With revPBE+D3, we obtain for RbPSe6 (Pca2_1, orthorhombic) a theoretical E_g of 1.67 eV. Calculations on KSb5S8 (Pc, monoclinic) with r²SCAN0 yield a theoretical E_g of 3.17 eV. When it is measured, the optical gap is 1.82 eV (crystalline). With PBE0, we obtain for NaClO3 (P213) a theoretical E_g of 8.44 eV. Calculations on Tl2TeBr6 (P4/mnc, tetragonal) (geometry optimized at the r²SCAN+rVV10 level) with B3LYP yield a theoretical E_g of 3.03 eV. As measured, Tl2TeBr6 (P4/mnc) has an optical gap of 2.06 eV (optical). With DFT-HSE06, we obtain for melilite-type Sr2CdGe2OS6 (r²SCAN-relaxed geometry) a theoretical E_g of 3.59 eV. As measured, Sr2CdGe2OS6 (P-421m) has a band gap of 2.95 eV (tetragonal). Calculations on spinel Sn3N4 (Fd-3m) (on the r2SCAN structure) with r²SCAN0 yield a theoretical E_g of 2.57 eV. In experiments on it, the band gap is 1.6 eV (powder, soft X-ray absorption and emission spectroscopy). Calculations on Ba4Ru3O10 (Cmce, orthorhombic) with r²SCAN0 yield a theoretical E_g of 2.70 eV. With GLLB-SC, we obtain for KI (Fm-3m) (on the r2SCAN+rVV10 structure) a theoretical E_g of 7.35 eV. Experiment gives it a band gap of 6.0 eV (rocksalt). Calculations on pyrite iron disulfide with LAK yield a theoretical E_g of 0.34 eV. With rVV10, we obtain for InSb2Se4Br (C2/m, monoclinic) a theoretical E_g of 0.90 eV. In experiments on InSb2Se4Br (C2/m), the band gap is 1.35 eV (UV-vis diffuse reflectance). With RPBE, we obtain for magnesiochromite (magnesium chromite) a theoretical E_g of 1.82 eV. When MgCr2O4 (Fd-3m) is measured, the band gap is 3.47 eV (nanostructure, UV-vis absorbance). With r²SCAN+rVV10, corrected for spin-orbit coupling, we obtain for antifluorite Li2Te (Fm-3m) a theoretical E_g of 2.59 eV. Calculations on CsDyCdSe3 (Cmcm) (on the r2SCAN+rVV10 structure) with HISS (remark: 4f levels left out) yield a theoretical E_g of 3.47 eV. When CsDyCdSe3 (Cmcm) is measured, the band gap is 2.51 eV (single crystal, (001) face). With r²SCANh, we obtain for antifluorite lithium sulfide (Fm-3m, cubic) a theoretical E_g of 4.44 eV. With r²SCAN0, we obtain for antifluorite rubidium oxide a theoretical E_g of 3.65 eV. Calculations on Hg7InS6Cl5 (P-1, triclinic) (geometry optimized at the r²SCAN+rVV10 level) with G₀W₀@r²SCAN yield a theoretical E_g of 2.80 eV. Experiment gives Hg7InS6Cl5 (triclinic) a band gap of 2.54 eV.